Compound  Space group  Case  experiment  Theory  Remark  Result
ZrWCoSi2  I-4m2, no. 119  -  -  SevenNet-l3i5 (machine-learned potential)  -  volume per atom 15.5 Å³/atom
WSe2  P63mc, no. 186  -  WSe2 (P63/mmc): volume 20.15 Å³/atom (diffraction)  PET-OMat-S+D3(BJ) (machine-learned potential)  -  volume per atom 20.0 Å³/atom
V2AlC MAX phase  P63/mmc  -1% uniaxial strain along [11-20]  -  PET-MAD-S 1.6 (machine-learned potential)  -  E(ε) − E(0) 1.147 meV/atom; uniaxial stress (tension positive) -3.095 GPa
ordered Sn0.4Si0.1Ge0.5  Imm2, no. 44  -  -  PBEsol  -  lowest Γ-point phonon frequency excluding acoustic modes (imaginary reported as negative) 35.24 cm⁻¹
CsPbInCl6  P312  -0.8% uniaxial strain along [11-20]  -  HSE06  doubtful: two programs disagree under PBEsol  c lattice constant 7.555 angstrom
In2Ga2PSb3  R3m  -  -  MACE-MPA-0 (machine-learned potential)  -  volume per atom 30.4 Å³/atom
TaZnAl  P4/nmm  -  -  sX-LDA  -  electronic DOS in a window of about ±0.2 eV centered on the Fermi energy 0.416 states/eV per atom
Ba3La4S9  R3  -  -  SevenNet-l3i5 (machine-learned potential)  -  bulk modulus B 46 GPa
TiVAlN  P-6m2, no. 187  -  -  PET-MAD-S 1.6 (machine-learned potential)  -  polycrystalline shear modulus in the Voigt-Reuss-Hill approximation 110.4 GPa; aggregate Young's modulus Y (VRH) 266.1 GPa; elastic stiffness c11 263.6 GPa; elastic stiffness c12 54.67 GPa; elastic stiffness c13 103.5 GPa; elastic stiffness c33 327.0 GPa
NbZrW  Imma  -  -  LDA  doubtful: it includes the strain energy of another functional's geometry  formation energy 0.32 eV/atom
hexagonal Co3N  -  (11-20) biaxial strain, ε = -2.25%  -  AM05  -  computed electronic band gap 0.00 eV
Mg2LiInS4  I-42m  -  -  PBEsol  -  elastic stiffness c13 42.21 GPa; elastic stiffness c33 62.12 GPa; elastic stiffness c44 26.39 GPa; Poisson's ratio (Hill) 0.340; longitudinal wave speed c_L in a polycrystal 5.048 km/s; isotropic aggregate V_S 2.486 km/s
TiPtSi  P-62m, no. 189  -  -  HSE06  -  computed electronic band gap 0.00 eV
TaMo5  Cmmm, no. 65  (001) biaxial strain, ε = +2%  -  r²SCAN  -  d_max from Mo to its first coordination shell 2.815 angstrom; strain perpendicular to the (001) plane -1.816 %
V2CGe  R-3m, no. 166  -  -  PBEsol  without LO-TO splitting  top zone-centre optical mode 736 cm⁻¹
IF3  Cmc21, no. 36  -  -  MACE-MPA-0+D3(BJ) (machine-learned potential)  doubtful: it relaxed to a cell whose proportions differ from the given one's by over 8%  volume per atom 18.2 Å³/atom